## ZrCoSi (space group No. 62), under biaxial strain of +1.2% in the (010) plane
DFT (r2SCAN) results
longest Si–X distance (X = first-shell neighbor): 2.789 angstrom
out-of-plane strain normal to (010): -0.969 %

## Al4CN2Se (space group No. 121)
DFT (r2SCAN) results
bulk elastic modulus: 151 GPa

## LiNi2 (space group No. 74)
HSE12s results
computed bandgap: 0.00 eV

## cubic Mg2Si, uniaxial strain ε = +1.6% along [111]
HSE06@PBE results
computed bandgap: 0.56 eV
measured: unstrained Mg2Si (antifluorite, Fm-3m): band gap 0.77 eV (0 K)

## SnPdTe3Se (space group P3m1)
HSE12s results
density of states N(E) averaged over approximately E_F ± 0.2 eV: 0.373 states/eV per atom

## PbBiPO6 (space group No. 149)
hybrid DFT (HSE06) results
conduction-band effective mass: 0.40 m_e

## TiZr2S5Se (space group No. 8)
HSE06+D3 results
volumetric mass density: 3.858 g/cm³
avg. NN distance r_NN: 2.494 angstrom
lattice parameter along the a axis: 13.54 angstrom
b lattice parameter: 3.599 angstrom
unit cell dimension c: 8.657 angstrom
angle β between the conventional lattice vectors a and c: 106.6 degrees

## Ti3GaC (space group No. 221)
PBEsol+DMFT results
largest paramagnetic-state d-shell local moment at long times: 0.127 μB
largest instantaneous d-shell magnetic moment: 1.598 μB
quasiparticle mass renormalisation: 1.204

## Li2SnF6 (space group No. 150), under biaxial strain of +2% in the (10-10) plane
DFT (PBEsol) results
computed bandgap: 5.38 eV

## FrKMnF5 (space group No. 47)
hybrid DFT (HSE06) results
computed bandgap: 4.17 eV

## C3H6N8 (space group P-1), at 2 GPa
r2SCAN+D3(BJ) results
volume: 7.7 Å3/atom
measured: C3H6N8 (P-1) at ambient pressure: volume 8.57 Å³/atom (150 K, diffraction)

## BaLi4Sb2 (space group No. 166), shear strain of +2.25% between the [0001] and [11-20] directions
GW (G0W0@r2SCAN) results
computed min. direct gap: 1.924 eV
50th-percentile optical transition energy: 4.207 eV

## 1T-HfSe2 (space group No. 164), uniaxial strain ε = +1.5% along [1-100]
r2SCAN+D3(BJ) results
volume: 25.3 Å3/atom

## SrNb2O6 (space group P-31m)
SevenNet-0 (machine-learned potential) results
bulk elastic modulus: 86 GPa

## Sr6AlGaO2 (space group No. 123), ordered P4/mmm structure with 67% unlike-atom pairs
DFT (PBEsol) results
volumetric mass density: 4.123 g/cm³
avg. NN distance r_NN: 2.753 angstrom

## Ti3Ag3Co2 (space group No. 166)
DFT (r2SCAN) results
remark: doubtful: a missing or small moment may come from starting with too little spin, or none
density of states N(E) averaged over approximately E_F ± 0.2 eV: 1.071 states/eV per atom

## Ni8CuAu3 (space group P-6m2)
DFT (PBEsol) results
volume: 12.4 Å3/atom

## BaCrPO6 (space group P312)
WC results
remark: doubtful: it includes the strain energy of another functional's geometry
formation energy from the elements: -2.23 eV/atom

## Hf2Ru3N5 (space group No. 139)
DFT-LDA results
magnetic moment per atom: 0.11 μB per atom

## SnGe4Si7 (space group Cm), -2% biaxial strain in the (010) plane
DFT-LDA results
volume: 21.1 Å3/atom

## fergusonite GdNbO4, uniaxial strain ε = -1% along [010]
DFT (r2SCAN) results
m_h* (harmonic average over directions): 1.670 m_e
maximum local spin moment: 6.934 μB
strain energy: 0.739 meV atom⁻¹
uniaxial stress σ (positive in tension): -1.877 GPa

## Ti2SiSbTe2 (space group P-4m2)
rVV10 results
remark: without LO-TO splitting
top zone-centre optical mode: 267 cm⁻¹

## CsBe4As3 (space group No. 123)
DFT (r2SCAN) results
computed bandgap: 0.92 eV

## HfTi2VO8 (space group No. 21), under biaxial strain of -0.8% in the (100) plane
DFT (r2SCAN) results
magnetic moment per atom: 0.08 μB per atom

## Ta5RuGe2 (space group No. 115)
DFT (r2SCAN) results
formation energy from the elements: -0.29 eV/atom

## Ca2SmIr (space group No. 63)
hybrid DFT (HSE06) results
density of states N(E) averaged over approximately E_F ± 0.2 eV: 0.490 states/eV per atom
spin polarization ratio near the Fermi energy: 13.07 %
maximum local spin moment: 5.858 μB

## Sr2CaI6 (space group No. 12)
HSE06+D3 results
volume: 45.9 Å3/atom

## MoTlOF2 (space group No. 74), ordered, space group C2/m
HSEsol results
computed bandgap: 0.00 eV

## Ag10Te4SeS (space group No. 5), at 6 GPa
DFT (PBEsol) results
density of states N(E) averaged over approximately E_F ± 0.4 eV: 0.362 states/eV per atom

## Cu2ZnSnO4 (space group No. 2), ordered, space group C2/m
DFT (PBEsol) results
volume: 12.5 Å3/atom

## Pt3AgCu4 (space group Pmm2), -2% uniaxial strain along [010]
optB88-vdW results
computed bandgap: 0.00 eV

## Mo3WTe8 (space group No. 44)
MS2 results
remark: doubtful: it includes the strain energy of another functional's geometry
formation energy from the elements: -0.26 eV/atom